First-principles data

Q: What does DFT (r2SCAN) give for cadmium germanium phosphide chalcopyrite?
A: The atomic volume is 22.4 Å³ per atom.
When it is measured, the volume is 22.15 Å³/atom (diffraction).

Task: estimate the DFT (r2SCAN) result for Ga₃Sc₅ (space group P6₃/mcm, no. 193).
Answer: atomic volume 21.0 Å³ per atom

Q: What does MS2 give for double perovskite barium zinc tungstate?
A: The atomic volume is 13.3 Å³ per atom.
Measurements on it find a volume of 13.37 Å³/atom (diffraction).

Q: What does DFT (r2SCAN) give for NiWO4 (space group P2/c)?
A: The atomic volume is 10.6 Å³ per atom.
Experiment gives NiWO4 (P2/c) a volume of 10.65 Å³/atom (diffraction).

Task: estimate the RPBE result for Nb₂Mn₄O₉ (space group P3̄c1, no. 165).
Answer: atomic volume 12.1 Å³ per atom
In experiments on Nb2Mn4O9 (P-3c1), the volume is 11.74 Å³/atom (diffraction).

Q: What does PET-OMATPES (a learned potential that was trained on r2SCAN), at its own relaxed structure and not DFT's give for molybdenum sesquisulfide (Mo₂S₃) (space group P2₁/m, no. 11)?
A: The atomic volume is 16.7 Å³ per atom.
In experiments on it, the volume is 16.48 Å³/atom (diffraction).

Q: What does DFT (r2SCAN) give for Heusler SnNiCu₂?
A: The atomic volume is 13.5 Å³ per atom.
Measurements on it find a volume of 13.26 Å³/atom (diffraction).

Task: estimate the PET-OMat (a learned potential that was trained on PBE), at its own relaxed structure and not DFT's result for iridium(III) sulfide (Ir₂S₃) (space group Pbcn, no. 60).
Answer: atomic volume 16.1 Å³ per atom

Task: estimate the SCAN result for titanium tetrachloride (TiCl₄) (space group P2₁/c, no. 14).
Answer: atomic volume 31.0 Å³ per atom
Experiment gives it a volume of 29.62 Å³/atom (150 K, diffraction).

Task: estimate the RPBE result for EuWO4 (space group I41/a).
Answer: atomic volume 15.5 Å³ per atom

Task: estimate the r2SCAN0 result for L12 Rh₃Zr.
Answer: atomic volume 14.8 Å³ per atom
As measured, it has a volume of 15.06 Å³/atom (diffraction).

Q: What does r2SCAN+D4 give for InGdBa₂Te₅ (space group Cmc2₁, no. 36)?
A: The atomic volume is 36.8 Å³ per atom.
In experiments on it, the volume is 35.32 Å³/atom (153 K, diffraction).

Task: estimate the RPBE result for Bi₂Ca (space group Cmcm, no. 63).
Answer: atomic volume 32.7 Å³ per atom
As measured, Bi2Ca (Cmcm) has a volume of 30.82 Å³/atom (diffraction).

Q: What does hybrid DFT (HSE06) give for cubic Laves phase Ir₂Lu?
A: The atomic volume is 17.3 Å³ per atom.
In experiments on it, the volume is 17.25 Å³/atom (diffraction).

Task: estimate the DFT (PBE) result for antimony tetroxide (SbO₂) (space group Pna2₁, no. 33).
Answer: atomic volume 13.7 Å³ per atom
Experimentally, SbO2 (Pna21) has a volume of 12.83 Å³/atom (diffraction).

Task: estimate the PBE0 result for double perovskite NbInCa₂O₆.
Answer: atomic volume 12.4 Å³ per atom
As measured, NbInCa2O6 (P21/c) has a volume of 12.52 Å³/atom (diffraction).

Q: What does optB88-vdW give for pseudobrookite-type magnesium dititanate?
A: The atomic volume is 11.5 Å³ per atom.
When it is measured, the volume is 11.37 Å³/atom (diffraction).

Q: What does DFT (LDA) give for VMg₂BiO₆ (space group Pnma, no. 62)?
A: The atomic volume is 12.6 Å³ per atom.

Q: What does vdW-DF3-opt2 give for farringtonite magnesium phosphate (space group P2₁/c, no. 14)?
A: The atomic volume is 12.3 Å³ per atom.
Experiment gives it a volume of 12.24 Å³/atom (296 K, diffraction).

Q: What does hybrid DFT (HSE06) give for CsCl-type RuTi?
A: The atomic volume is 14.3 Å³ per atom.
Experiment gives RuTi (Pm-3m) a volume of 14.42 Å³/atom (diffraction).

Q: What does DFT (PBE) give for rock-salt ThC (space group Fm-3m)?
A: The atomic volume is 19.1 Å³ per atom.

Task: estimate the DFT (PBEsol) result for InCl3 (space group C2/m).
Answer: atomic volume 28.7 Å³ per atom

Q: What does revTPSS give for D024 Pd₃Zr (space group P6₃/mmc, no. 194)?
A: The atomic volume is 15.7 Å³ per atom.
In the lab, it shows a volume of 15.74 Å³/atom (diffraction).

Q: What does LAK give for Au₃Y (space group Pmmn, no. 59)?
A: The atomic volume is 21.6 Å³ per atom.